Computed values

crystal; symmetry; system; theory; remark; result; lab value
FeCoF4; Cmmm; -2.4% uniaxial strain along [010], other dimensions held; SCAN; -; net magnetization 0.2 μB per atom; -
GeTiCSn; P3m1; on the lattice of GeSiCSn; PBE; -; Fermi velocity averaged over the Fermi surface 1.890 10⁵ m/s; -
SnMoS4; P-6m2; -; MACE-MPA-0+D3(BJ) (machine-learned potential); -; "Voigt–Reuss–Hill shear modulus 29.42 GPa; modulus of elasticity (Hill average) 75.77 GPa; c11 169.3 GPa; c12 53.75 GPa; c13 7.99 GPa; c33 94.85 GPa"; -
VOBr; -; 2D sheet, biaxial strain ε∥ = -0.75%; LDA; -; workfunction 4.8 eV; -
rhombohedral CoFe; R3̄m, rhombohedral; starting from the CuPt-type structure; PBEsol; -; "density of electronic states g(E) within roughly 0.2 eV on either side of the Fermi level 1.143 states/eV per atom; Fermi velocity averaged over the Fermi surface 2.831 10⁵ m/s; spin polarization near the Fermi level -59.49 %; highest spin magnetic moment among all atomic sites 2.500 Bohr magnetons"; CoFe (Pm-3m): ordered moment 2.8 μB (for Fe, ordered alloy, approximate, neutron diffraction and magnetization)
In2GaAlAs4; Cm; -; PBE; -; "shortest In–X distance (X in the first shell) 2.649 angstrom; first-shell In bond distance (max.) 2.680 angstrom"; -
hexagonal Co₄GeBi; P6̄m2, hexagonal; -; SevenNet-0 (machine-learned potential); without LO-TO splitting; highest Γ-point phonon frequency 211 1/cm; -
tetragonal TaPdGe; P4/nmm, tetragonal; -; LDA; -; calculated bandgap 0.0 eV; -
AlN; -; -; RPBE; -; mean atomic volume 11 A^3/atom; volume 10.43 Å³/atom (diffraction)
rhombohedral Rh₅PtB₆; R32, rhombohedral; -; MACE-MPA-0 (machine-learned potential); -; mean atomic volume 10 A^3/atom; -
cubic Cs₃LaBr₆; Fm3̄m, cubic; -; PBEsol; -; ΔHf -2.0 eV per atom; -
monoclinic KO₃Cl; -; -; PBE; doubtful: it includes the strain energy of another functional's geometry; ΔHf -0.7 eV per atom; formation enthalpy -93.5 kcal/mol (monoclinic, 298 K)
monoclinic Ga₂Al₂N₃Sb; Pm, monoclinic; -; r2SCAN; -; "lattice parameter a 4.525 angstrom; b-axis length 3.191 angstrom; lattice parameter c 8.236 angstrom; crystallographic density Dx 4.990 g/cm³; mean NN distance 2.002 angstrom; angle between the a and c axes of the conventional cell 91.48 °"; -
orthorhombic SrPbTi₂O₆; Pmm2, orthorhombic; -; MACE-MPA-0 (machine-learned potential); -; mean atomic volume 13 A^3/atom; -
rhombohedral ordered Hg₀.₂Cd₀.₈S₀.₆Se₀.₄; R3m, rhombohedral; -; MACE-MPA-0 (machine-learned potential); -; ΔHf -0.5 eV per atom; -
rhombohedral GaLaO₃; -; +1.2% biaxial strain parallel to (0001); r2SCAN; -; "elastic strain energy 4.087 meV/atom; average in-plane normal stress (+ tensile, − compressive) 4.596 GPa"; -